Calculated properties

formula; symmetry; case; functional; remark; result; measured
YSi3; Cmcm, orthorhombic; at 2 GPa; DFT (r2SCAN); -; bulk modulus 99 GPa; -
Co2IrSi2; P3m1, trigonal; -; DFT (PBEsol); -; "density of states within about 0.2 eV of the Fermi level 0.865 states/eV per atom; spin polarisation near the Fermi level -17.55 %; largest spin moment on one atom 1.264 μB"; -
Ir3Ni2Cu; P4mm, tetragonal; -; PET-OMat-S (machine-learned potential); -; "shear modulus (Hill average) 109.6 GPa; Young's modulus (Hill average) 284.0 GPa; elastic constant C11 410.6 GPa; elastic constant C12 153.7 GPa; elastic constant C13 185.6 GPa; elastic constant C33 255.2 GPa"; -
Gd4PtHg2Ga; Pmmm, orthorhombic; -1.5% uniaxial strain along [010]; HISS; -; volume 24.5 Å³/atom; -
Pb2Cd2SSe3; Cm, monoclinic; at 4.5 GPa; WC; -; calculated smallest direct gap 0.835 eV; -
Ca3Au2Zn2Sb4; P-3m1, trigonal; -; SG4; -; formation energy -0.60 eV/atom; -
Tl3MnCl5; I4/mcm, tetragonal; -; HISS; -; "hole mass (harmonic mean over directions) 0.978 m_e; shear modulus (Hill average) 7.86 GPa; Young's modulus (Hill average) 20.40 GPa; elastic constant C11 24.76 GPa; elastic constant C12 9.44 GPa; elastic constant C13 14.42 GPa"; -
V4O5; I4/m, tetragonal; on the lattice of Ti4O5; DFT (r2SCAN); -; "mean distance to the nearest neighbour 2.029 Å; mean distance from the V site to its 6 nearest neighbours 2.067 Å"; -
In4MnPd5; P4/mmm; -; DFT (LDA); "not the ground state; doubtful: it includes the strain energy of another functional's geometry"; formation energy -0.39 eV/atom; -
Fe2Pd4SeS3; Cm, monoclinic; -; r²SCAN+rVV10; -; density of states within about 0.2 eV of the Fermi level 0.493 states/eV per atom; -
Sc2Ti2CrAl3; I-4m2, tetragonal; -; PET-OMat-S (machine-learned potential); -; "shear modulus (Hill average) 41.31 GPa; Young's modulus (Hill average) 108.7 GPa; elastic constant C11 189.1 GPa; elastic constant C12 24.98 GPa; elastic constant C13 82.58 GPa; elastic constant C33 126.6 GPa"; -
MgZn3Se4; Cm, monoclinic; -; DFT (PBEsol); -; formation energy -0.79 eV/atom; -
CdCu4S5; I-4, tetragonal; on the lattice of MnCu4S5; hybrid DFT (HSE06); -; density of states within about 0.2 eV of the Fermi level 0.468 states/eV per atom; -
C24F16N2; P21/c, monoclinic; -; r²SCAN+rVV10; -; formation energy -0.71 eV/atom; -
YHfCoGe2; I-4m2, tetragonal; -; MACE-MPA-0 (machine-learned potential); -; lowest optical phonon at the zone centre (negative if imaginary) 77.70 cm⁻¹; -
Na6CdSn2; C2/m, monoclinic; -3% biaxial strain in the (100) plane, other dimensions held; LAK; -; density of states within about 0.2 eV of the Fermi level 0.107 states/eV per atom; -
Ba2ScRuO6; Fm-3m; -; DFT (r2SCAN); not the ground state; magnetic moment 0.30 μB/atom; -
MgZrNi2; P4/mmm, tetragonal; P4/mmm order with 33% unlike pairs; DFT (r2SCAN); doubtful; energy relative to the Fm-3m order 45.29 meV/atom; -
C20Cl14N4; P-1, triclinic; at 3 GPa; HSE06+D3; -; "lattice constant a 7.526 Å; lattice constant b 8.101 Å; lattice constant c 10.92 Å; density 2.313 g/cm³; mean distance to the nearest neighbour 1.481 Å; mean distance from the Cl site to its first shell of neighbours 1.681 Å"; -
zinc-blende mercury selenide; F-43m, cubic; -; vdW-DF3-opt1; -; volume 29.4 Å³/atom; volume 27.98 Å³/atom (diffraction)
MoPd7; P-6m2, hexagonal; -; optB86b-vdW; -; volume 14.9 Å³/atom; -
Rb2FeF5; P4/mmm; -; mBEEF; doubtful: it includes the strain energy of another functional's geometry; formation energy -2.86 eV/atom; -
Al5P2Bi3; Imm2, orthorhombic; -; WC; -; density of states within about 0.2 eV of the Fermi level 0.028 states/eV per atom; -
FeCo2Ga; P4/mmm, tetragonal; -; PET-OMat-S (machine-learned potential); -; bulk modulus 178 GPa; -
Co5CuAl4; P4/mmm, tetragonal; at 5 GPa; DFT (r2SCAN); -; volume 11.0 Å³/atom; -
manganese tetraboride (MnB4); Immm, orthorhombic; +1.5% biaxial strain in the (001) plane; OFR2; -; magnetic moment 0.12 μB/atom; -
WRu4Al3; I4/mmm, tetragonal; -; DFT (PBEsol); -; lowest optical phonon at the zone centre (negative if imaginary) 131.9 cm⁻¹; -
ZrCo3Ge2Si2; Pm, monoclinic; -; MACE-MPA-0 (machine-learned potential); -; bulk modulus 134 GPa; -
Nb3TiGe2Sn2; P3m1, trigonal; -; PET-OMAD-S (machine-learned potential); -; volume 19.2 Å³/atom; -
La2PdCuO6; R-3, rhombohedral; +2% biaxial strain in the (0001) plane; PBEsol+DMFT; -; calculated band gap 0.98 eV; -
Cs2CeBr6; P-3m1; -; DFT (PBEsol); -; "elastic constant C33 18.85 GPa; elastic constant C44 3.45 GPa; Poisson's ratio (Hill average) 0.304"; -
TaNbPt4; P-3m1, trigonal; -; PET-OMat-S (machine-learned potential); -; formation energy -0.29 eV/atom; -